Calculated properties

We ran GFN1-xTB (tight binding) on orthorhombic ordered Co$_{2}$Ge$_{0.25}$Si$_{0.75}$ [Imm2, #44] (at 4 GPa) and found that its average volume per atom is 10.8 Å^3/atom.

We ran DFT (PBE) on orthorhombic Hf$_{2}$LaNaO$_{6}$ [Pmm2, #25] (remark: doubtful: it includes the strain energy of another functional's geometry) and found that its formation energy per atom is -3.30 eV/atom.

We ran SevenNet-0 (machine-learned potential) on rhombohedral Pd$_{2}$Co$_{2}$Fe$_{3}$ [R3m, #160] (-1.2% uniaxial strain along [0001]) and found that its ΔE vs. the undeformed cell is 1.667 meV per atom and its stress along the uniaxial loading direction (positive for tension) is -3.352 GPa.

When tetragonal YLaMgO$_{4}$ [I4mm, #107] (on the lattice of MgLaScO4) is calculated with r2SCAN meta-GGA, the average nearest-neighbor distance is 2.045 Å and the average distance from the Y site to its first coordination shell is 2.184 Å.

We ran DFT (PBEsol) on monoclinic Mo$_{2}$NbZr$_{3}$N$_{6}$ [Cm, #8] (+0.5% biaxial strain in the (010) plane) and found that its computed VBM–CBM gap is 0.00 eV.

When Zr4NiP [P4/mcc] is calculated with DFT (PBE), the max. atomic spin moment m$_{s}$ is 0.000 μB.

When zinc-blende boron monoarsenide (-2.4% biaxial strain in the (001) plane) is calculated with GFN1-xTB (tight binding), the lowest zone-center optical phonon frequency (negative if imaginary) is 733.1 cm^-1.

When orthorhombic Cu$_{2}$NbZr [Pmma, #51] is calculated with DFT (PBE), the total DOS at the Fermi energy is 1.176 states/eV per atom.

We ran r2SCAN meta-GGA on trigonal CrTi$_{2}$N$_{3}$ [P$\bar{3}$m1, #164] (+2.25% shear strain between [1-100] and [0001]) and found that its magnetic moment is 0.43 μB/atom.

We ran DFT (PBEsol) on hexagonal FeMnGe [P6$_{3}$/mmc, #194] (+2.25% shear strain between [1-100] and [0001]) and found that its density of states within about 0.2 eV of the Fermi energy is 0.752 states/eV per atom, its spin polarization near the Fermi level is 0.56 %, its max. atomic spin moment m$_{s}$ is 2.201 μB, its ΔE vs. the undeformed cell is 0.714 meV per atom and its τ is 0.856 GPa.

When tetragonal Ti$_{2}$PbBaO$_{6}$ [P4mm, #99] is calculated with DFT (PBEsol), the mass per unit volume is 7.129 g/cm³, the average nearest-neighbor distance is 2.070 Å, the unit-cell parameter a is 3.939 Å, the c lattice constant is 8.048 Å and the avg. NN distance at the Pb site (12 neighbors) is 2.791 Å.

We ran DFT-LDA on trigonal ordered In$_{0.25}$Ga$_{0.75}$S [P3m1, #156] and found that its formation energy per atom is -0.72 eV/atom.

We ran DFT (PBEsol) on rhombohedral Ru$_{3}$BaO$_{6}$ [R3m, #160] (on the lattice of BaNb3O6) and found that its computed VBM–CBM gap is 0.00 eV.

When trigonal SnTlRbF$_{6}$ [P3m1, #156] is calculated with MS2, the computed lowest direct bandgap is 5.164 eV.

We ran TPSS on cubic AlFeLa$_{2}$O$_{6}$ [Fm$\bar{3}$m, #225] (remark: not the ground state) and found that its computed VBM–CBM gap is 0.00 eV.

When hexagonal B$_{6}$N$_{5}$P [P$\bar{6}$m2, #187] is calculated with HSE06@PBE, the computed lowest direct bandgap is 0.679 eV.

When rhombohedral Zr$_{2}$Hf$_{2}$N$_{3}$ [R3m, #160] is calculated with PET-OMAD-S (machine-learned potential), the average volume per atom is 13.2 Å^3/atom.

When orthorhombic ScYBN$_{3}$ [Imm2, #44] is calculated with r2SCAN meta-GGA, the electron effective mass m* is 0.43 m_0.

When tetragonal AuNa$_{2}$KO$_{2}$ [I4mm, #107] is calculated with MACE-MPA-0 (machine-learned potential), the lowest zone-center optical phonon frequency (negative if imaginary) is 93.44 cm^-1.

We ran r2SCAN meta-GGA on hexagonal Ag$_{2}$CO$_{3}$ (silver(I) carbonate) [P6$_{3}$/mmc, #194] (on the lattice of Na2CO3) and found that its average nearest-neighbor distance is 1.675 Å and its avg. NN distance at the Ag site (6 neighbors) is 2.462 Å.

We ran DFT (PBE) on orthorhombic Fe$_{2}$Cr$_{3}$Si$_{3}$ [Ibam, #72] and found that its unit-cell parameter a is 8.982 Å, its lattice constant b is 8.998 Å and its c lattice constant is 4.558 Å.

When tetragonal Sn$_{2}$PbSrO$_{6}$ [P4/mmm, #123] is calculated with r2SCAN meta-GGA, the mass per unit volume is 7.749 g/cm³, the unit-cell parameter a is 4.068 Å and the avg. NN distance at the Sn site (6 neighbors) is 2.034 Å.

We ran DFT (PBE) on GeSi3O8 [P2/m] (-2.4% uniaxial strain along [100]) and found that its average volume per atom is 8.4 Å^3/atom.

We ran r2SCAN+D3(BJ) on cubic CuLiS [F$\bar{4}$3m, #216] and found that its average volume per atom is 13.7 Å^3/atom.

We ran SevenNet-0 (machine-learned potential) on orthorhombic CO$_{2}$ (carbon dioxide) [Pna2$_{1}$, #33] and found that its formation energy per atom is -0.90 eV/atom.

We ran HSE06 hybrid DFT on hexagonal Al$_{2}$CO (aluminium monoxycarbide) [P$\bar{6}$m2, #187] and found that its computed VBM–CBM gap is 3.02 eV.

When cubic Na$_{2}$O (disodium oxide) [Fm$\bar{3}$m, #225] is calculated with DFT-LDA, the average volume per atom is 13.2 Å^3/atom. When it is measured, the volume is 14.25 Å³/atom (diffraction).

When SnSi5Ge6 [Cm] is calculated with SevenNet-l3i5 (machine-learned potential) (remark: without LO-TO splitting), the highest-frequency Γ mode without LO–TO splitting is 347 cm^-1.

We ran PBE+U on tetragonal VSrBa$_{2}$O$_{5}$ [I4/mcm, #140] and found that its average volume per atom is 17.3 Å^3/atom.

When trigonal Hg$_{5}$MgS$_{3}$Se$_{3}$ [P3m1, #156] is calculated with DFT (PBEsol), the average volume per atom is 26.7 Å^3/atom.

When HfTaV4 [R-3m] (-4.5% biaxial strain in the (11-20) plane) is calculated with TPSS (remark: doubtful), the density of states within about 0.4 eV of the Fermi energy is 1.297 states/eV per atom.

We ran SevenNet-0 (machine-learned potential) on triclinic VNb$_{2}$ScB$_{4}$ [P1, #1] and found that its average volume per atom is 11.3 Å^3/atom.